compound & space group & case & functional & remark & result & measured \\
\hline
LaScNi2Si2 & P-3m1, trigonal & - & PET-OMat-S (machine-learned potential) & - & G_VRH 55.70 GPa; VRH-averaged elastic modulus E 142.2 GPa; elastic constant C11 207.3 GPa; elastic constant C12 72.01 GPa; elastic constant C13 61.39 GPa; elastic constant C33 159.1 GPa & - \\
SnGeSe2 & P21/m & sheet, 1 layer & rVV10 & - & electron affinity 3.56 eV & - \\
H2P2ZrO6 & - & N_{O} in a sheet, 1/18 substitution & GGA-PBEsol & doubtful & electron affinity 5.41 eV & - \\
GdFeO3-type lanthanum titanium trioxide & - & - & MACE-MPA-0 (machine-learned potential) & - & volume per atom 12.5 Å³ per atom & volume = 12.52 Å³/atom (diffraction) \\
aurous chloride (AuCl) & I4_1/amd, tetragonal & Ag_{Au}, 1/16 substitution & GGA-PBEsol & - & computed largest spacing between adjacent energy levels near the Fermi level 1.471 eV; computed energy gap between occupied and unoccupied states 1.471 eV & - \\
ordered Hf0.5Zr0.5S0.75Se1.25 & P1, triclinic & neutral Zr_{i}, 48-atom supercell, referenced to the pure elements & LDA & doubtful: it includes the strain energy of another functional's geometry & formation energy E_f -2.40 eV & - \\
Rb2LiCrBr6 & P-3m1, trigonal & - & HISS & - & magnetic moment per atom 0.30 μ_B/atom & - \\
Al5AsSe4 & Immm, orthorhombic & - & r2SCAN-L & - & formation energy per atom -0.43 eV atom⁻¹ & - \\
Pt2AgGa2 & P4/mbm, tetragonal & (100) facet, 11.1 Å slab & HISS & doubtful: it includes the strain energy of another functional's geometry & surface energy γ 1.71 J m⁻² & - \\
ZrV2O7 & Pa-3 & Bi substituting for Zr, 1 in 4 & HSE & - & computed largest spacing between adjacent energy levels near the Fermi level 1.864 eV; computed energy gap between occupied and unoccupied states 0.808 eV; net spin magnetisation per cell 1 μB; largest local magnetic moment (spin contribution) 0.243 μB & undoped ZrV2O7 (Pa-3): optical gap = 2.05 eV (ceramic, 298 K, UV-vis absorption) \\
Y2Cu2Te & P-6m2 & Mn substituting for Cu (site 2 of 2), 5.56% Mn & HSE & doubtful & net spin magnetisation per cell 6.892 μB & - \\
BaCuGe3 & - & (100) film, ~9 Å thick, indexed on the ordered crystal's axes, outermost Cu replaced by Ag & optPBE-vdW & - & WF 3.72 eV & - \\
PdNi2Se2 & C2/m, monoclinic & - & BEEF-vdW & - & DOS near EF (about ±0.4 eV) 0.763 states/eV per atom & - \\
Pt2Pd8Sn & C2/m, monoclinic & (001) facet, 11.9 Å slab & r2SCAN+rVV10 & - & WF 4.99 eV & - \\
Ni6GaAl5 & Cmmm, orthorhombic & (010) facet, 18.3 Å slab & HISS & - & WF 4.91 eV & - \\
zinc molybdenum oxide (ZnMoO4) & P2_1/c, monoclinic & Nb_{Mo}, 1/4 substitution & GGA-PBEsol & - & net spin magnetisation per cell 1 μB; largest local magnetic moment (spin contribution) 0.214 μB & - \\